First-principles data

| crystal | symmetry | system | theory | result | experiment |
|---|---|---|---|---|---|
| ZnRhIn2 | P4/mmm, no. 123 | - | r2SCAN | mass density 9.450 g/cm³; mean nearest-neighbour distance 2.833 Å; a-axis lattice constant 4.703 Å; cell length c 3.161 Å; average Zn-site bond length (8 nearest neighbors) 2.833 Å | - |
| IrNiGe | P4/nmm | - | r2SCAN | mass density 13.61 g/cm³; mean nearest-neighbour distance 2.394 Å; a-axis lattice constant 3.601 Å; cell length c 6.086 Å; average Ir-site bond length (13 nearest neighbors) 2.811 Å | - |
| MoCu3 | Pmm2, no. 25 | - | r2SCAN | mass density 9.369 g/cm³; mean nearest-neighbour distance 2.496 Å; a-axis lattice constant 2.496 Å; lattice constant b 4.264 Å; cell length c 4.773 Å; average Cu-site bond length (12 nearest neighbors) 2.620 Å | - |
| HfAu2Al | Fm-3m | - | r2SCAN | mass density 14.02 g/cm³; mean nearest-neighbour distance 2.846 Å; a-axis lattice constant 6.573 Å; average Hf-site bond length (8 nearest neighbors) 2.846 Å | a = 6.55 Å (Cu2AlMn type, from two-phase alloy of this nominal composition, X-ray powder diffraction) |
| Cd3HgSb4As4 | R3m, no. 160 | - | PBEsol | mass density 7.502 g/cm³; mean nearest-neighbour distance 2.803 Å; a-axis lattice constant 7.706 Å; cell length c 17.10 Å; Hg–neighbour distance averaged over the 6 closest atoms 3.022 Å; Cd–neighbour distance averaged over the 6 closest atoms 3.008 Å | - |
| Zr4Ti4SiGe3 | I4mm, no. 107 | - | r2SCAN | mass density 6.166 g/cm³; mean nearest-neighbour distance 2.728 Å; a-axis lattice constant 5.408 Å; cell length c 14.78 Å; Si–neighbour distance averaged over the 9 closest atoms 2.749 Å; Ge–neighbour distance averaged over the 9 closest atoms 2.766 Å | - |
| SnAs | P6_3/mmc, no. 194 | - | PBEsol | mass density 6.769 g/cm³; mean nearest-neighbour distance 2.879 Å; a-axis lattice constant 3.956 Å; cell length c 7.010 Å; average Sn-site bond length (6 nearest neighbors) 2.879 Å | - |
| Pd2Pt3Ag4 | Fmm2, no. 42 | - | r2SCAN | mass density 14.25 g/cm³; mean nearest-neighbour distance 2.795 Å; a-axis lattice constant 3.972 Å; lattice constant b 11.92 Å; cell length c 12.11 Å; Pd–neighbour distance averaged over the 12 closest atoms 2.818 Å | - |
| Y2Zr2PbSb | Imma, no. 74 | - | r2SCAN | mass density 7.271 g/cm³; mean nearest-neighbour distance 3.112 Å; a-axis lattice constant 6.178 Å; lattice constant b 6.180 Å; cell length c 16.49 Å; Pb–neighbour distance averaged over the 9 closest atoms 3.142 Å | - |
| Ga5P2As3 | R3m, no. 160 | - | r2SCAN | mass density 4.858 g/cm³; mean nearest-neighbour distance 2.396 Å; a-axis lattice constant 3.945 Å; cell length c 48.34 Å; average Ga-site bond length (4 nearest neighbors) 2.417 Å | - |
| PbLaZnNbO6 | R3, no. 146 | - | PBEsol | mass density 7.733 g/cm³; mean nearest-neighbour distance 2.083 Å; a-axis lattice constant 5.685 Å; cell length c 13.82 Å; average Pb-site bond length (12 nearest neighbors) 2.869 Å | - |
| GaAlSe2 | P-6m2, no. 187 | - | HSE06+D3 | mass density 4.189 g/cm³; mean nearest-neighbour distance 2.448 Å; a-axis lattice constant 3.749 Å; cell length c 16.59 Å; average Se-site bond length (3 nearest neighbors) 2.450 Å | - |
| CaRh2P2 | I4/mmm, no. 139 | - | PBEsol | mass density 6.682 g/cm³; mean nearest-neighbour distance 2.450 Å; a-axis lattice constant 3.981 Å; cell length c 9.653 Å; average Ca-site bond length (20 nearest neighbors) 3.232 Å | a = 4.018, c = 9.655 Å (ThCr2Si2-type collapsed tetragonal, single crystal, X-ray diffraction) |
| Ag4InBi3Sb4 | Pm, no. 6 | - | PBEsol | mass density 9.525 g/cm³; mean nearest-neighbour distance 2.962 Å; a-axis lattice constant 7.106 Å; lattice constant b 5.724 Å; cell length c 7.117 Å; conventional-cell β 90.94 deg | - |
| As2Al2N3P | Pmm2, no. 25 | - | r2SCAN | mass density 4.037 g/cm³; mean nearest-neighbour distance 1.987 Å; a-axis lattice constant 3.458 Å; lattice constant b 6.598 Å; cell length c 4.989 Å; average As-site bond length (3 nearest neighbors) 2.173 Å | - |
| Pd3SeS5 | R3, no. 146 | - | r2SCAN+D3(BJ) | mass density 5.795 g/cm³; mean nearest-neighbour distance 2.406 Å; a-axis lattice constant 6.213 Å; cell length c 14.36 Å; average Pd-site bond length (6 nearest neighbors) 2.414 Å | - |
| Zn4OTeS2 | P-42m, no. 111 | - | r2SCAN | mass density 5.047 g/cm³; mean nearest-neighbour distance 2.200 Å; a-axis lattice constant 5.342 Å; cell length c 5.410 Å; S–neighbour distance averaged over the 4 closest atoms 2.368 Å; Te–neighbour distance averaged over the 4 closest atoms 2.539 Å | - |
| Mg2Zn3Se5 | R3m, no. 160 | - | r2SCAN | mass density 4.405 g/cm³; mean nearest-neighbour distance 2.481 Å; a-axis lattice constant 4.076 Å; cell length c 50.27 Å; average Se-site bond length (4 nearest neighbors) 2.503 Å | - |
| Mg2CdZn2Se5 | I-4m2 | - | r2SCAN | mass density 4.506 g/cm³; mean nearest-neighbour distance 2.518 Å; a-axis lattice constant 4.138 Å; cell length c 29.55 Å; average Se-site bond length (4 nearest neighbors) 2.544 Å | - |
| YAlO3 | R-3, no. 148 | - | r2SCAN | mass density 4.834 g/cm³; mean nearest-neighbour distance 1.965 Å; a-axis lattice constant 5.205 Å; cell length c 14.40 Å; average Y-site bond length (6 nearest neighbors) 2.284 Å | YAlO3 (orthorhombic perovskite, Pnma): density 5.35 g/cm³ |
| HfZrMn2Fe2P4 | C222, no. 21 | - | r2SCAN | mass density 8.001 g/cm³; mean nearest-neighbour distance 2.322 Å; a-axis lattice constant 5.340 Å; lattice constant b 8.960 Å; cell length c 5.337 Å; Zr–neighbour distance averaged over the 16 closest atoms 2.920 Å | - |
| HgCd4SSe4 | Imm2, no. 44 | - | r2SCAN | mass density 5.865 g/cm³; mean nearest-neighbour distance 2.627 Å; a-axis lattice constant 4.313 Å; lattice constant b 4.315 Å; cell length c 30.37 Å; average Hg-site bond length (4 nearest neighbors) 2.628 Å | - |
| Cu2SiTe3 | Cm, no. 8 | - | r2SCAN | mass density 5.720 g/cm³; mean nearest-neighbour distance 2.537 Å; Te–neighbour distance averaged over the 4 closest atoms 2.568 Å | Cu2SiTe3 (cubic or tetragonal): density 5.47 g/cm³ (300 K) |
| TaMoRhPt | Pmmm, no. 47 | - | PBEsol | mass density 15.84 g/cm³; mean nearest-neighbour distance 2.751 Å; a-axis lattice constant 3.886 Å; lattice constant b 3.897 Å; cell length c 3.979 Å; average Rh-site bond length (12 nearest neighbors) 2.772 Å | - |
| CsCaI3 | Cmcm | - | r2SCAN | mass density 4.105 g/cm³; mean nearest-neighbour distance 3.297 Å; a-axis lattice constant 4.663 Å; lattice constant b 15.90 Å; cell length c 12.09 Å; average Ca-site bond length (6 nearest neighbors) 3.158 Å | CsCaI3 (Pnma): density 4.1 g/cm³ (single crystal) |
| CaSn2Te3 | Immm, no. 71 | - | PBEsol | mass density 5.809 g/cm³; mean nearest-neighbour distance 3.146 Å; a-axis lattice constant 4.460 Å; lattice constant b 6.293 Å; cell length c 13.45 Å; average Sn-site bond length (6 nearest neighbors) 3.155 Å | - |
| NaGaO2 | I-42d, no. 122 | - | r2SCAN | mass density 4.024 g/cm³; mean nearest-neighbour distance 1.971 Å; a-axis lattice constant 5.176 Å; cell length c 7.685 Å; average Na-site bond length (4 nearest neighbors) 2.320 Å | NaGaO2 (β-NaFeO2 type, Pna21): density 3.91 g/cm³ |
| Li2SnF6 | P-31m | - | r2SCAN | mass density 4.309 g/cm³; mean nearest-neighbour distance 1.988 Å; a-axis lattice constant 4.909 Å; cell length c 4.553 Å; average Sn-site bond length (6 nearest neighbors) 1.987 Å | a = 4.95, c = 4.56 Å (α, Li2ZrF6 type, low-temperature phase) |
| SrCaOTe | P6_3mc, no. 186 | - | r2SCAN | mass density 3.997 g/cm³; mean nearest-neighbour distance 2.467 Å; a-axis lattice constant 4.334 Å; cell length c 13.86 Å; mean first-shell distance at the Ca site 2.120 Å | - |
| zincblende CdSe | - | ε_[110] = +3%, uniaxial | HSE06 | mass density 5.437 g/cm³; mean nearest-neighbour distance 2.662 Å; shortest Cd–neighbor distance in the first coordination shell 2.662 Å; longest Cd–X distance (X = first-shell neighbor) 2.676 Å; average lateral strain -1.055 % | unstrained CdSe (zincblende, F-43m): density 5.67 g/cm³ |
| LiNO3 | R32, no. 155 | - | HSE06 | mass density 2.233 g/cm³; mean nearest-neighbour distance 1.438 Å; a-axis lattice constant 4.675 Å; cell length c 8.125 Å; average Li-site bond length (6 nearest neighbors) 2.201 Å | LiNO3 (R-3c): density 2.38 g/cm³ (given as specific gravity) |
| SnGeS4 | Cmmm, no. 65 | - | r2SCAN | mass density 4.076 g/cm³; mean nearest-neighbour distance 2.434 Å; a-axis lattice constant 8.466 Å; lattice constant b 8.481 Å; cell length c 3.626 Å; average S-site bond length (3 nearest neighbors) 2.494 Å | - |